Compound, Space group, Case, expt., Theory, Calculated Eg [eV]
Ag2Ga2S3Te, C2, +1.5% biaxial strain in the (001) plane, -, DD-RSH-CAM, 2.18
tetragonal Zn2InZr, No. 119, -, -, MS1, 0.00
trigonal GaSnAgF6, No. 149, -, -, HSE03, 3.92
epsilon-InSe, -, sheared by +1.12% between the [1-100] and [0001] axes, "unstrained InSe (P-6m2): band gap 1.31 eV (4 K, near-band-edge photoluminescence peak)", HSE06+D3, 1.23
monoclinic ordered Ga0.25Al0.75N, No. 12, (001) in-plane biaxial strain of -1.5%, "Ga0.25Al0.75N (alloy, wurtzite, P63mc): band gap 5.25 eV (film, 300 K, deep-UV photoluminescence)", DFT-LDA, 3.01
rhombohedral ordered Hg0.6Zn0.4Se0.4Te0.6, No. 160, -, -, PBE0, 0.59
Mg3Zn3S2Te4, P3m1, on the lattice of Cd3Zn3S2Te4, -, HISS, 1.78
orthorhombic SiS2, No. 33, (001) in-plane biaxial strain of -0.75%, -, HISS, 4.78